DFT results

Compound	Symmetry	Case	Method	Volume [Å³ per atom]	experimental value
C40 CrSi2	-	under 3 GPa pressure	PET-OMAD-S (machine-learned potential)	11	CrSi2 (P6422) at ambient pressure: volume = 12.02 Å³/atom (diffraction)
hexagonal ZnS	P6_3mc, no. 186	biaxial ε∥ = +3%, (0001) plane	MACE-MPA-0 (machine-learned potential)	21	unstrained ZnS (10-layer polytype, P63mc): volume = 19.76 Å³/atom (diffraction)
monoclinic Bi2Sb	C2/m, no. 12	-	PBEsol	33	-
tetragonal Cd2PbSe3	I-4m2, no. 119	-	PET-OMAD-S (machine-learned potential)	31	-
Ta2O5	Cmmm	-	PET-OMAD-S (machine-learned potential)	14	Ta2O5 (Pmmm): volume = 12.73 Å³/atom (diffraction)
Ga4TeSeS2	P3m1	-	LDA	23	-
TiMn2	P63/mmc	-	r2SCAN	12	volume = 13.27 Å³/atom (diffraction)
Sc2V2GeSi	P4mm	-2% uniaxial strain along [100]	PET-OMat-S (machine-learned potential)	17	-